Computed values

formula  space group  functional  remark  static dielectric constant  lab value
SnSi2GeO8  P1  DFT (r2SCAN)  -  5.0  -
Cd2SnGeO6  R3  DFT-PBEsol  doubtful  25.4  -
Zn2PI  P3m1  DFT-PBEsol  doubtful  11.3  -
rock salt barium sulfide  -  DFT-PBEsol  -  14.7  static permittivity = 11.3
Li9Bi2Sb  Immm  DFT-PBEsol  doubtful  23.8  -
InAlGaN3  Cc  r²SCAN+D3(BJ)  -  10.2  -
H4MgCdO4  C2/m  PBE+D3(BJ)  -  8.8  -
cubic barium zirconate  Pm-3m  DFT-PBE  -  76.2  static permittivity = 36 (cubic perovskite, ceramic, 300 K, dielectric spectroscopy)
CsRbHfF6  P3m1  DFT-PBE  -  10.8  -
LiF  Fm-3m  DFT-PBE  -  11.1  static permittivity = 9.27 (293 K, at 1 MHz)
TiSiO4  Cmmm  DFT-PBEsol  doubtful  102.5  Ti0.5Si0.5O2 (alloy): static permittivity = 23 (sol-gel film calcined at 600 C, 0.5 kHz to 13 MHz, approximate)
MgZn3O4  Pm-3m  DFT-PBEsol  -  20.3  -
CaCd3F8  Pm-3m  DFT-PBE  -  9.6  -
Ca2ZnN2  I4/mmm  DFT-PBE  doubtful  16.1  -
La2Cl3Br3  Pm  DFT-PBEsol  -  9.5  -
CaMg3F8  Pm-3m  DFT-PBEsol  -  11.1  -